Computed values

PBE+D3 run on CsYTe3O8 [R-3] finished: V/N = 17.5 Å3/atom; vs lab value: volume = 17.48 Å³/atom (298 K, diffraction)
r²SCAN run on LaAu2Ge2 [I4/mmm, #139] finished: V/N = 21.0 Å3/atom